First-principles data

Calculations on HgPdLa (10$\bar{1}$0) in P$\bar{6}$2m (film thickness 6.7 Å) with SCAN+rVV10 yield a theoretical bandgap energy of 0.00 eV.

With HSE, we obtain for TaGaO$_{4}$ (010) in Pna2$_{1}$ (film thickness 9.3 Å) a theoretical bandgap energy of 4.89 eV. Experiment gives bulk TaGaO4 (P2/c) a band gap of 4.61 eV (powder, diffuse reflectance).

Calculations on RhMo$_{2}$Ti$_{2}$ in I4/mmm with vdW-DF yield a theoretical bandgap energy of 0.00 eV.

With HISS, we obtain for a (001)-cut slab of PdRh$_{4}$ (parent-cubic {110} orientation, thickness of about 14 Å, with replacement of the outermost rhodium by cobalt) a theoretical bandgap energy of 0.00 eV.

Calculations on PdNb$_{2}$ (101) in I4/mcm (film thickness 4.0 Å) with r²SCAN yield a theoretical bandgap energy of 0.00 eV.

With HISS+SOC, we obtain for CdMgSTe (11$\bar{2}$0) in R3m (film thickness 8.6 Å) a theoretical bandgap energy of 2.71 eV.

Calculations on BiSr$_{2}$RbO$_{5}$ (100) in Immm (film thickness 6.3 Å) with HSE yield a theoretical bandgap energy of 2.55 eV.

With HSE06+D3(BJ), we obtain for a nanosheet of MoTaS$_{2}$Se$_{2}$ in Pmc2$_{1}$ (thickness of 2 layers) a theoretical bandgap energy of 0.00 eV.

Calculations on SnAgBaNaSe$_{4}$ (100) in I$\bar{4}$ (film thickness 14.8 Å) with HSE yield a theoretical bandgap energy of 2.09 eV.

With DFT-LDA, we obtain for a nanosheet of 2H-VS$_{2}$ (thickness of 4 layers) a theoretical bandgap energy of 0.00 eV.

With HISS, we obtain for the (001) surface of SnSSe in F-43m (10.6 Å film) a theoretical bandgap energy of 1.47 eV. Experimentally, SnSSe (alloy, P-3m1) has a band gap of 1.59 eV (nanostructure, diffuse reflectance).

Calculations on ZnHgMg$_{2}$Se$_{4}$ in I$\bar{4}$2m with WC yield a theoretical bandgap energy of 1.10 eV.

With r²SCAN, we obtain for Ga$_{3}$In$_{2}$As$_{2}$Sb$_{3}$ (100) in Imm2 (film thickness 4.3 Å) a theoretical bandgap energy of 0.83 eV.

Calculations on RbCs$_{2}$I$_{3}$ (100) in Immm (film thickness 8.0 Å) with HSE yield a theoretical bandgap energy of 4.10 eV.

Calculations on Ag$_{5}$Au (10$\bar{1}$0) in P$\bar{6}$2m (film thickness 17.1 Å) with GAM yield a theoretical bandgap energy of 0.00 eV.

With GGA-PBEsol, we obtain for the (101) surface of IrAuSn4 in P4/mmm (11.3 Å film) a theoretical bandgap energy of 0.00 eV.

Calculations on the (11-20) surface of KAsF6 in R-3m (7.5 Å film) with HISS yield a theoretical bandgap energy of 9.64 eV.

Calculations on Ga$_{4}$Ti$_{2}$Tb (101) in I4/mmm (film thickness 8.4 Å) with GGA-PBEsol yield a theoretical bandgap energy of 0.00 eV.

Calculations on Ca2CuF8 in C2/m with r2SCAN+SOC (remark: doubtful: the gap is so narrow that the bands may be crossed or inverted) yield a theoretical bandgap energy of 0.06 eV.

With HSE, we obtain for BaCrO4 in I41/amd a theoretical bandgap energy of 4.05 eV. In the lab, BaCrO4 (Pnma) shows a band gap of 2.63 eV (powder, UV-visible diffuse reflectance).

With PBEsol+DMFT, we obtain for the (100) surface of YMnVSi2 in I-4m2 (5.7 Å film) a theoretical bandgap energy of 0.00 eV.

Calculations on the (101) surface of Nb4WSi3 in I4/mcm (4.5 Å film) with GGA-PBEsol yield a theoretical bandgap energy of 0.00 eV.

Calculations on AuCs$_{5}$As$_{2}$ (11$\bar{2}$0) in R$\bar{3}$m (film thickness 9.2 Å) with HSE yield a theoretical bandgap energy of 0.37 eV.

Calculations on NbTa$_{2}$Si$_{2}$ in P4/mbm with WC yield a theoretical bandgap energy of 0.00 eV.

With GGA-PBEsol, we obtain for Pt2SnGeSe2 in P21 a theoretical bandgap energy of 0.16 eV.

Calculations on β-PbO2 in P42/mnm with SCAN+rVV10 yield a theoretical bandgap energy of 0.00 eV. In experiments on PbO2 (P42/mnm), the optical gap is 1.7 eV (β).

Calculations on the (110) surface of Nb8In in I4/mmm (6.9 Å film) with HSE yield a theoretical bandgap energy of 0.00 eV.

Calculations on Zn$_{3}$Hg$_{2}$SeS$_{3}$Te in Pm with revPBE0 yield a theoretical bandgap energy of 1.27 eV.

Calculations on a (001)-cut slab of In$_{2}$Se (~9 Å thick, outermost In replaced by Li) with HSE12s yield a theoretical bandgap energy of 0.00 eV.

With HSE12s, we obtain for ordered CaS$_{0.8}$Se$_{0.2}$ in C2/m a theoretical bandgap energy of 3.31 eV.

With HSE, we obtain for laurionite-type BaHOCl a theoretical bandgap energy of 6.67 eV.

With r2SCAN+D3(BJ)-ATM, we obtain for the (001) surface of TaNb4 in I4/m (4.9 Å film) a theoretical bandgap energy of 0.00 eV.